* Al4TeSe2S in P3m1, at the lattice parameters of Ga4TeSe2S: PET-MAD-S 1.6+D3(BJ) (machine-learned potential) frequency of the lowest Γ-point optical mode (negative values denote imaginary frequencies) 24.56 cm^-1
* Cd2Hg2Se3Te in Pm: Stillinger-Weber (force field) frequency of the lowest Γ-point optical mode (negative values denote imaginary frequencies) 47.84 cm^-1
* BeCd3Se3Te in P3m1: PET-OMAD-S (machine-learned potential) frequency of the lowest Γ-point optical mode (negative values denote imaginary frequencies) 28.13 cm^-1
* GaInPSb in Pmm2: SevenNet-0 (machine-learned potential) frequency of the lowest Γ-point optical mode (negative values denote imaginary frequencies) 63.21 cm^-1
* copper nitride (Cu3N) in Pm-3m, -1.2% uniaxial deformation along [001]: PET-MAD-S 1.6 (machine-learned potential) frequency of the lowest Γ-point optical mode (negative values denote imaginary frequencies) 76.89 cm^-1
* C15 Zn2Mg: SevenNet-0 (machine-learned potential) frequency of the lowest Γ-point optical mode (negative values denote imaginary frequencies) 62.12 cm^-1
* Ta2ZrGe2Si4 in C2: MACE-MPA-0 (machine-learned potential) frequency of the lowest Γ-point optical mode (negative values denote imaginary frequencies) 109.6 cm^-1
* HgZn5Se6 in P3m1: SevenNet-0 (machine-learned potential) frequency of the lowest Γ-point optical mode (negative values denote imaginary frequencies) 22.06 cm^-1
* Zn4CdMgO6 in P3m1: CHGNet 0.3.0 (machine-learned potential) frequency of the lowest Γ-point optical mode (negative values denote imaginary frequencies) 37.78 cm^-1
* VNa3P2Cl2 in Fmm2: PET-OMat-S (machine-learned potential) frequency of the lowest Γ-point optical mode (negative values denote imaginary frequencies) 39.57 cm^-1
* In2NAs in Pmn21, +3.6% (001) biaxial strain: MACE-MPA-0 (machine-learned potential) frequency of the lowest Γ-point optical mode (negative values denote imaginary frequencies) 46.06 cm^-1
* ordered Sn1.5Si0.5C in Cm: PET-OMat-S (machine-learned potential) frequency of the lowest Γ-point optical mode (negative values denote imaginary frequencies) 20.33 cm^-1
* cubic perovskite cesium magnesium fluoride: r2SCAN+D3(BJ)-ATM frequency of the lowest Γ-point optical mode (negative values denote imaginary frequencies) 161.5 cm^-1, one-third of the trace of the high-frequency dielectric tensor 2.380, zero-frequency electronic refractive index (directional average) 1.543, birefringence (ne − no) 0.000
* Ru3Pd in Pm-3m: r²SCAN frequency of the lowest Γ-point optical mode (negative values denote imaginary frequencies) 130.5 cm^-1
* chalcopyrite copper aluminum ditelluride, +2.4% uniaxial deformation along [110]: SevenNet-l3i5 (machine-learned potential) frequency of the lowest Γ-point optical mode (negative values denote imaginary frequencies) 57.58 cm^-1
* BiSbTe3 in R3m: PBEsol+D3 frequency of the lowest Γ-point optical mode (negative values denote imaginary frequencies) 49.13 cm^-1
* Ga2AlAs3 in P3m1, +2.4% biaxial strain in the (0001) plane, other dimensions held: PBEsol frequency of the lowest Γ-point optical mode (negative values denote imaginary frequencies) 55.58 cm^-1
* ordered Ge0.75Si0.25 in P-4m2, +1% uniaxial deformation along [001]: r²SCAN frequency of the lowest Γ-point optical mode (negative values denote imaginary frequencies) 95.78 cm^-1
* TiSi3C4 in P3m1: PET-OMat-S (machine-learned potential) frequency of the lowest Γ-point optical mode (negative values denote imaginary frequencies) 124.9 cm^-1
* magnesium tin nitride (MgSnN2) in P3m1: LAK frequency of the lowest Γ-point optical mode (negative values denote imaginary frequencies) 142.2 cm^-1
* Mg2RbAsS in I-4m2, at the lattice parameters of RbCd2AsS: PET-MAD-S 1.6 (machine-learned potential) frequency of the lowest Γ-point optical mode (negative values denote imaginary frequencies) 45.55 cm^-1
* In5NaS8 in F-43m: PET-MAD-S 1.6 (machine-learned potential) frequency of the lowest Γ-point optical mode (negative values denote imaginary frequencies) 40.01 cm^-1
* MnAuC2O6 in R-3: PET-OMat-S (machine-learned potential) frequency of the lowest Γ-point optical mode (negative values denote imaginary frequencies) -108.5 cm^-1
* Be2RbBO3F2 in R32, at the lattice parameters of CsBe2BO3F2: PBE frequency of the lowest Γ-point optical mode (negative values denote imaginary frequencies) 56.95 cm^-1, one-third of the trace of the high-frequency dielectric tensor 2.116, zero-frequency electronic refractive index (directional average) 1.455, birefringence (ne − no) -0.078 [experimental value: unstrained Be2RbBO3F2 (R32): size of the birefringence = 0.078 (at 400 nm)]